Calculations on B20-type MnGe with r2SCAN yield a formation energy of -0.1 eV atom⁻¹.

With r2SCAN, we obtain for PbZn$_{2}$O$_{4}$ (Fd$\bar{3}$m) a formation energy of -1.3 eV atom⁻¹.

With r2SCAN, we obtain for LaPtSi (P2$_{1}$3) a formation energy of -1.2 eV atom⁻¹.

With HSE06, we obtain for KAs$_{2}$O$_{3}$Cl (R3m) a theoretical direct gap E$_{g}$^dir of 5.47 eV.

With r2SCAN, we obtain for Rb2Ta4O11 (C2/m) a mean atomic volume of 16 Å³/atom.

With HSE06, we obtain for Rb$_{2}$AlHF$_{4}$ (P4/mmm) a theoretical E$_{g}$ of 6.6 eV.

With r²SCAN+U, we obtain for Al$_{5}$CrO$_{6}$(OH)$_{6}$ (P2$_{1}$/m) a bulk modulus of 154 GPa.

Calculations on Li2CaF4 (Cmcm) with r2SCAN yield a theoretical E$_{g}$ of 8.5 eV.

With a test of r²SCAN+rVV10's magnetic order (no splitting calculated), we obtain for CsVI$_{3}$ (P6$_{3}$/mmc) a mean altermagnetic spin-splitting energy calculated with the HSE06 hybrid functional of 0.000 eV.

Calculations on KMg$_{2}$Fe$_{3}$S$_{7}$ (R3m) with r2SCAN yield a stabilization energy of the most stable spin configuration found, collinear or not, relative to the trial's own configuration of 31.4 meV per magnetic atom, a noncollinear stabilization energy with the crystal structure held fixed of 31.7 meV per magnetic atom, a spin-spin angle θ$_{ij}$ of the nearest noncollinear pair of 120 degrees, an energy gain of noncollinear order over the lowest collinear state of 18.8 meV per magnetic atom, a stabilisation energy of non-coplanar magnetic order with respect to the lowest-energy planar or collinear order of 0.0 meV per magnetic atom and a stabilisation of the most favourable collinear or non-collinear magnetic structure with respect to FM of 298 meV per magnetic atom.

Calculations on Cs$_{5}$Sc$_{2}$Ga$_{3}$S$_{10}$ (C2/c) with HSE06 yield a formation energy of -1.4 eV atom⁻¹.

Calculations on WTeCl$_{7}$ (C2/m) with r²SCAN+rVV10 yield a theoretical direct gap E$_{g}$^dir of 0.84 eV.

Calculations on K$_{4}$ZnFe$_{2}$GeS$_{8}$ (P2) with r2SCAN yield a formation energy of -1.0 eV atom⁻¹.

With a study of an altermagnet's splitting in HSE06 (with r²SCAN+U's k-mesh correction), we obtain for AgMoF$_{4}$ (I4$_{1}$md) a mean altermagnetic spin-splitting energy calculated with the HSE06 hybrid functional of 0.019 eV.

Calculations on RbCuF$_{2}$ (Pa$\bar{3}$) (without spin polarization) with r2SCAN yield a bulk modulus of 16 GPa.

Measurements on KCuCl3 (P21/c) find a volume of 24.06 Å³/atom (diffraction). Calculations on sanguite (KCuCl$_{3}$) with r²SCAN+rVV10 yield a mean atomic volume of 23 Å³/atom.

Calculations on Lu3NiOs5 (R-3m) with PBE yield a density ρ of 16.50 g cm⁻³, an energy relative to competing phases of 15 meV per atom, a cohesive energy per atom of 6.95 eV atom⁻¹ and a DOS at the Fermi level of 0.85 per eV per atom.

Calculations on CaLuCrO$_{4}$ (Pc) with r²SCAN+U yield a mean atomic volume of 12 Å³/atom.

With HSE06, we obtain for K3NaO2 (P42/mcm) a theoretical E$_{g}$ of 3.0 eV.

With r2SCAN, we obtain for β-Tl$_{2}$TeO$_{3}$ a high-frequency dielectric constant ε$_{∞}$ (r2SCAN) of 5.64.

Calculations on Rb$_{2}$InCrCl$_{6}$ (P2$_{1}$/c) with r²SCAN+U yield a mean atomic volume of 29 Å³/atom.

Calculations on K$_{2}$PdRuO$_{6}$ (Imma) with r2SCAN yield a mean atomic volume of 14 Å³/atom.

With r²SCAN+U, we obtain for Fr2CdNiF6 (R-3m) (remark: the magnetic order is undecided) a magnetic moment per atom of 0.0 Bohr magnetons per atom.

Calculations on Mn$_{3}$Br$_{5}$ (Pm) with r²SCAN+U yield a maximum on-site magnetic moment of 4.60 μB, a saturation magnetisation μ_0M_s of 0.26 T and an energy change from FM to the most stable non-FM ordering of -103 meV per magnetic atom.

Calculations on Rb$_{2}$AgVSe$_{4}$ (Fddd) with HSE06 yield a theoretical E$_{g}$ of 2.0 eV.

Calculations on SrCdSn (P$\bar{6}$2m) with r2SCAN yield a mean atomic volume of 29 Å³/atom.

Calculations on Sc$_{3}$Bi (Pm$\bar{3}$m) with PBE yield a mean atomic volume of 24 Å³/atom.

With PBE, we obtain for InSeBr (R3m) a formation energy of -0.7 eV atom⁻¹.

Calculations on MgCuAl$_{2}$ (Cmcm) with PBE yield a density ρ of 3.54 g cm⁻³, an energy relative to competing phases of -47 meV per atom, a cohesive energy per atom of 3.16 eV atom⁻¹ and a DOS at the Fermi level of 0.28 per eV per atom.

Calculations on CoGeTe (P2$_{1}$/c) with PBE yield a density ρ of 7.84 g cm⁻³, an energy relative to competing phases of -9 meV per atom and a cohesive energy per atom of 3.94 eV atom⁻¹.

With r2SCAN, we obtain for RhAcN (P4/mmm) a magnetic moment per atom of 0.0 Bohr magnetons per atom.

Experimentally, EuRu4P12 (Im-3) has a saturation moment per atom of 0.253 μB (filled skutterudite, 5 K, at 5 T, only about 60% of Eu orders, impurity phases suspected). Calculations on EuRu4P12 (Im-3) with r2SCAN yield a maximum on-site magnetic moment of 6.65 μB, a saturation magnetisation μ_0M_s of 0.30 T, a Fermi-level spin polarization magnitude of 50 % and an energy change from FM to the most stable non-FM ordering of 7 meV per magnetic atom.